Computed values

WPtNi2Al4 [R3m]; DFT-LDA (remark: doubtful: it includes the strain energy of another functional's geometry); formation energy per atom -0.5 eV atom⁻¹
IrNi3Ru6Al2 [P3m1]; HSE06 hybrid DFT (remark: doubtful: it includes the strain energy of another functional's geometry); formation energy per atom 0.0 eV atom⁻¹
Ti4PdCu [P4/mmm]; DFT (PBEsol); formation energy per atom -0.3 eV atom⁻¹
UCu2Si2 [P4/nmm]; AM05 (remark: doubtful: it includes the strain energy of another functional's geometry); formation energy per atom -0.2 eV atom⁻¹
NbVFe6 [P-6m2]; MACE-MPA-0 (machine-learned potential); formation energy per atom 0.0 eV atom⁻¹
Yb4Sb2O [I4/mmm]; MACE-MPA-0 (machine-learned potential); formation energy per atom -1.8 eV atom⁻¹
Ti8PdAuZn2 [I4/mmm]; PET-OMAD-S (machine-learned potential); formation energy per atom -0.3 eV atom⁻¹
PdCuIn2Bi4 [P3m1]; PET-OMat-S (machine-learned potential); formation energy per atom 0.0 eV atom⁻¹
CaIn3 [Pm-3m]; WC; formation energy per atom -0.4 eV atom⁻¹
FeCoPt [P63/mmc]; AM05 (remark: doubtful: it includes the strain energy of another functional's geometry); formation energy per atom -0.1 eV atom⁻¹
Cs2TlBr3 [Immm]; vdW-DF2; formation energy per atom -1.9 eV atom⁻¹
KPdAu3C6N6 [P312]; DFT (PBEsol); formation energy per atom 0.4 eV atom⁻¹
BaTeBr [Immm]; r2SCAN+D4 (remark: doubtful: it includes the strain energy of another functional's geometry); formation energy per atom -2.1 eV atom⁻¹
ordered In0.375Ga0.625Se0.625S0.375 [P3m1]; PET-OMat-S+D3(BJ) (machine-learned potential); formation energy per atom -0.6 eV atom⁻¹
Co4Au5 [I4/mmm], spin-polarized, FM; DFT (PBEsol); formation energy per atom 0.2 eV atom⁻¹
Pb3Cd3SSe5 [P3m1]; r2SCAN meta-GGA; formation energy per atom -0.7 eV atom⁻¹
Y4Ni4Ga [C2/m]; SevenNet-0 (machine-learned potential); formation energy per atom -0.5 eV atom⁻¹
Ba3SrFe2O9 [P-3m1]; r2SCAN meta-GGA; formation energy per atom -2.3 eV atom⁻¹
Pt4NiCu5 [C2/m]; DFT (PBEsol); formation energy per atom -0.1 eV atom⁻¹
HfZrTiSe6 [P312]; PET-OMat-S (machine-learned potential) (remark: doubtful: it includes the strain energy of another functional's geometry); formation energy per atom -1.2 eV atom⁻¹
MgIn2AlSn2 [Ibam]; PET-OMat-S (machine-learned potential); formation energy per atom 0.0 eV atom⁻¹
FeMnNi3 [Imm2]; HSE06 hybrid DFT (remark: doubtful: it includes the strain energy of another functional's geometry); formation energy per atom -0.1 eV atom⁻¹
Ti5Mg4 [I4/mmm]; r2SCAN meta-GGA (remark: doubtful: it includes the strain energy of another functional's geometry); formation energy per atom 0.1 eV atom⁻¹
Ni7Ag [Fmm2]; PET-OMat-S (machine-learned potential); formation energy per atom 0.2 eV atom⁻¹
YSc2InN4 [Pmmm]; DFT (PBEsol); formation energy per atom -1.4 eV atom⁻¹
Sr2Ru4CuSb3 [P-4m2]; HSE06 hybrid DFT (remark: doubtful: it includes the strain energy of another functional's geometry); formation energy per atom -0.3 eV atom⁻¹
Nb2Mg [I4/mmm]; PET-OMAD-S (machine-learned potential); formation energy per atom 0.3 eV atom⁻¹
In6PN2Sb3 [Cm]; N12; formation energy per atom 0.3 eV atom⁻¹
chalcopyrite ZnSiP2 [I-42d]; PET-OMAD-S (machine-learned potential); formation energy per atom -0.3 eV atom⁻¹; vs experiment: formation enthalpy = -123.9 kJ/mol
sodium chromite [C2/m]; r2SCAN meta-GGA (remark: doubtful: it includes the strain energy of another functional's geometry); formation energy per atom -2.3 eV atom⁻¹; vs experiment: NaCrO2 (R-3m): formation enthalpy = -875.3 kJ/mol, or -2.268 eV/atom (298 K)
TlAgSe [P4/nmm]; rev-vdW-DF2; formation energy per atom -0.2 eV atom⁻¹; vs experiment: TlAgSe (Pnma): formation enthalpy = -74.3 kJ/mol (298 K, EMF)
Ba2H3Br [P-3m1]; SevenNet-0 (machine-learned potential); formation energy per atom -1.1 eV atom⁻¹